Compound & Symmetry & Case & Functional & Remark & Calculated bandgap [eV] & experiment \\
\hline
PbSb2Te4 & - & sheet & r²SCAN & - & 1.00 & - \\
ordered Cd0.25Zn0.75S0.75Se0.25 & P3m1 & - & PBE0@PBE & - & 3.22 & - \\
ordered Sc0.375In0.25Al0.375N & Cm & Cm ordering, 50% unlike pairs & HSEsol & - & 2.34 & - \\
KLaRu2O6 & P4/mmm & -3% biaxial strain parallel to (100), zero out-of-plane strain & GGA-PBEsol & - & 0.00 & - \\
ordered GaAs0.8Sb0.2 & R3m & - & GGA-PBE & - & 0.00 & - \\
CdZn3Te4 & P-43m & - & HSE06@PBE & - & 1.94 & - \\
NaTlO & P63mc & +1% biaxial strain in the (0001) plane, other dimensions held & PBEsol+D3(BJ) & - & 0.85 & - \\
CSiGe2 & R3m & - & r2SCAN+rVV10 & - & 0.00 & - \\
LiCd & P-6m2 & - & GGA-PBE & - & 0.00 & - \\
ordered CdSe0.5Te0.5 & R3m & (0001) plane strained biaxially by +1.5% & HSEsol & - & 1.00 & - \\
ordered Ga0.5Al0.5P0.5Sb0.5 & Pmm2 & - & HSEsol & doubtful: the step to a band edge, which was taken from another method's bands, may not hold here & 0.92 & - \\
AgCuCoSn & F-43m & - & GGA-PBE & - & 0.00 & - \\
Ta3Nb3CN5 & Cm & - & GGA-PBE & - & 0.00 & - \\
rutile TiO2 & P42/mnm & - & r2SCANh & - & 3.03 & band gap = 3.1 eV (rutile, nominal reported gap) \\
YCuTe2 & P3m1 & (10-10) plane strained biaxially by -1.2% & GGA-PBE & - & 0.37 & unstrained YCuTe2 (low-temperature trigonal, P-3m1): band gap = 0.6 eV (ceramic) \\
ordered Mg0.625Zn0.375Se0.75Te0.25 & P1 & P1 ordering, 50% unlike pairs & revPBE & - & 1.67 & - \\